DFT results

| Crystal | Space group | Case | Theory | Result | experiment |
|---|---|---|---|---|---|
| ZnVF6 | P312 | - | MACE-MPA-0 (machine-learned potential) | Voigt–Reuss–Hill shear modulus 23.61 GPa; aggregate Young's modulus Y (VRH) 61.31 GPa; C11 72.89 GPa; C12 33.42 GPa; C13 35.15 GPa; C33 111.2 GPa | - |
| Ba4Y3BiO10 | P1 | - | DFT (r2SCAN) | bulk elastic modulus 47 GPa | - |
| NiC2N2SeS | Cm | - | DFT-LDA | volume per atom 15 Å^3/atom | - |
| Au3Pd | P63/mmc | - | MACE-MPA-0 (machine-learned potential) | heat of formation -0.1 eV atom⁻¹ | Au3Pd (alloy, Fm-3m): formation enthalpy = -32 kJ/mol (298 K, direct reaction calorimetry) |
| KCaSb | P4/nmm | - | DFT (r2SCAN) | volume per atom 39 Å^3/atom | - |
| Co2RuSi2 | I4/mmm | biaxial ε∥ = -1%, (001) plane | hybrid DFT (HSE06) | mean density of states in a window of roughly ±0.2 eV centred on EF 0.539 states/eV per atom; E_strain 2.071 meV atom⁻¹; direction-averaged in-plane stress σip (positive for tension) -2.774 GPa | - |
| Al4ZrSiO10 | Amm2 | - | WC | direction-averaged hole mass mh (harmonic mean) 1.322 m0 | - |
| ordered Cd0.2Zn0.8Se0.8Te0.2 | R3m | at 0.5 GPa | DFT (PBEsol) | volume per atom 24 Å^3/atom | - |